DFT results

We ran DFT-HSE06 on rock salt SrS (No. 225) and found that its theoretical min. direct gap is 3.918 eV. When SrS (Fm-3m) is measured, the smallest direct gap is 4.83 eV (NaCl structure, 2 K, at X).
We ran DFT-r2SCAN on LiF (under uniaxial strain of +1% in the [001] direction) and found that its theoretical min. direct gap is 10.26 eV. In experiments on unstrained LiF (Fm-3m), the band gap is 13.6 eV (direct, at zone centre).
We ran PBEsol+U on Ba2InTaO6 (Fm-3m) and found that its theoretical min. direct gap is 4.284 eV.
When LiZnN (No. 216) is calculated with PBE0, the theoretical min. direct gap is 2.460 eV. Measurements on it find a band gap of 1.98 eV (photoacoustic spectroscopy).
We ran HSE06@PBE on zinc blende ZnS (No. 216) (+1.2% (001) biaxial strain) and found that its theoretical min. direct gap is 3.306 eV. In the lab, unstrained ZnS (zincblende, F-43m) shows a band gap of 3.8 eV (direct).
When carobbiite (KF) (at 10 GPa) is calculated with rSCAN, the theoretical min. direct gap is 7.983 eV. Measurements on KF (rock salt, Fm-3m) at ambient pressure find a band gap of 10.8 eV (mostly low-temperature values).
We ran DFT (LDA) on CuInTe$_2$ (No. 122) (remark: doubtful: the gap is so narrow that the bands may be crossed or inverted) and found that its theoretical min. direct gap is 0.094 eV. Experiment gives it a band gap of 0.96 eV (chalcopyrite, 300 K).
We ran GW (G0W0@PBEsol) on Ruddlesden-Popper Sr$_2$TiO$_4$ and found that its theoretical min. direct gap is 4.071 eV.
When ZrSiC2 (R3m) (at 10 GPa) is calculated with PBE0@PBE, the theoretical min. direct gap is 2.420 eV.
When ZnSe (at 3 GPa) is calculated with GW (G0W0@PBE), the theoretical min. direct gap is 2.598 eV. Measurements on ZnSe (F-43m) at ambient pressure find a band gap of 2.8 eV (0 K).
We ran DFT-HSE06 on B2NP (P3m1) (at 3 GPa) and found that its theoretical min. direct gap is 1.956 eV.
When cubic NaO$_4$Cl (No. 216) is calculated with DFT-r2SCAN, the theoretical min. direct gap is 5.323 eV.
We ran GW (G0W0@LDA) on zinc blende AlP (No. 216) (+0.8% (110) biaxial strain) and found that its theoretical min. direct gap is 3.807 eV. When unstrained AlP (zincblende, F-43m) is measured, the smallest direct gap is 3.62 eV (298 K).
We ran DFT-HSE06 on antifluorite Be$_2$C (at 5 GPa) and found that its theoretical min. direct gap is 5.214 eV.
We ran PBE+D3 on GaAlN$_2$ (No. 123) (+2.4% (001) biaxial strain) and found that its theoretical min. direct gap is 1.649 eV.
When anatase TiO$_2$ is calculated with DFT (LDA), the theoretical min. direct gap is 2.385 eV. Experiment gives TiO2 (I41/amd) a smallest direct gap of 3.5 eV (anatase).
When rock-salt KCl (Fm-3m) is calculated with PBE0@PBE, the theoretical min. direct gap is 7.322 eV. As measured, KCl (Fm-3m) has a band gap of 8.69 eV (ambient conditions).
When HfNiSi (F-43m) is calculated with GW (G0W0@PBE), the theoretical min. direct gap is 1.932 eV.
We ran DFT-HSE06 on BAlN$_2$ (No. 115) and found that its theoretical min. direct gap is 4.401 eV.
When cubic SrF$_2$ (at 5 GPa) is calculated with HSE06+D3(BJ), the theoretical min. direct gap is 9.586 eV.
We ran LDA (VWN) on CsK2Sb (Fm-3m) (at 1.5 GPa) and found that its theoretical min. direct gap is 1.288 eV. When CsK2Sb (cubic, Fm-3m) is measured, the band gap is 1.0 eV (p-type photocathode).
We ran GLLB-SC on chalcopyrite LiAlTe$_2$ (at the lattice parameters of LiGaTe$_2$) and found that its theoretical min. direct gap is 3.935 eV.
We ran GW (G0W0@PBE) on wurtzite CdS and found that its theoretical min. direct gap is 2.040 eV. When it is measured, the band gap is 2.45 eV (298 K).
When CsAu (Pm-3m) (+1% biaxial strain in the (001) plane, other dimensions held) is calculated with DFT-HSE06, the theoretical min. direct gap is 1.584 eV.